Computed values

MoO3, 2D sheet, isotropic in-plane strain of +1% by r²SCAN -> electron affinity (EA) 6.60 eV
zinc-blende InP, +2.4% uniaxial strain parallel to [001] by Vashishta (force field) (remark: without LO-TO splitting) -> ω_max(Γ) 314 1/cm; vs experiment: unstrained InP (zinc blende, F-43m): highest zone-centre phonon 302 cm⁻¹ (confocal micro-Raman)
CoNiAl [#107], +3% uniaxial strain parallel to [110] by PBE -> near-Fermi-level density of states (DOS, window half-width ≈ 0.2 eV) 1.364 states/eV per atom, average vF 1.894 10⁵ m/s, spin polarisation in the vicinity of the Fermi level -64.33 %, largest atomic spin magnetic moment 1.041 μB, strain energy per atom 4.710 meV/atom, uniaxial stress (+ tensile, − compressive) 4.558 GPa
Ca3Zn2CdS3Se3 [#157] by PBEsol -> V/N 27.2 Å³/atom
orthorhombic LiMnO2, biaxial ε∥ = +1.5%, (010) plane by LDA+U -> largest atomic spin magnetic moment 3.679 μB; vs experiment: unstrained LiMnO2 (Pmmn): ordered moment 3.69 μB (for Mn, 11 K, neutron powder diffraction)
SnGeO4 [Cmmm], +2% biaxial strain in the (001) plane by PBEsol+D3(BJ) -> minimum optical phonon frequency ω_min at the Γ point (imaginary modes negative) 69.25 1/cm
Mg3Sb2As2P2 [#35] by PBEsol -> V/N 26.5 Å³/atom
ordered Ge0.25Si0.75 [#11], 3 GPa by PBE -> minimum optical phonon frequency ω_min at the Γ point (imaginary modes negative) 63.31 1/cm
Sb2Se2Te, 2D sheet, isotropic in-plane strain of +3% by r²SCAN -> minimum optical phonon frequency ω_min at the Γ point (imaginary modes negative) -27.42 1/cm
LaAsTe3 [P21/m], -1.5% uniaxial strain along [100] by LDA -> V/N 29.0 Å³/atom
NbReS4 [#187] by r²SCAN -> near-Fermi-level density of states (DOS, window half-width ≈ 0.2 eV) 0.534 states/eV per atom, spin polarisation in the vicinity of the Fermi level 21.94 %, largest atomic spin magnetic moment 0.489 μB
Si2GeO6 [#21], biaxial ε∥ = +2%, (001) plane by PBE -> electron band mass 0.54 m_e
ordered Sn0.125Ge0.125Si0.75 [#160], 1 GPa by GW (G0W0@PBE) -> computed VBM–CBM gap 0.57 eV
Sc5GaN6 [#187] by r²SCAN -> hole eff. mass (directional harmonic avg.) 0.332 m_e
L12 PtAu3, under uniaxial strain of +1% in the [111] direction, other dimensions fixed by PBEsol (remark: doubtful: the k-mesh, or the interpolation on it, may be too coarse) -> near-Fermi-level density of states (DOS, window half-width ≈ 0.2 eV) 0.469 states/eV per atom, average vF 6.767 10⁵ m/s
B2 RuSi, -1% uniaxial strain parallel to [110] by PBE -> minimum optical phonon frequency ω_min at the Γ point (imaginary modes negative) 201.7 1/cm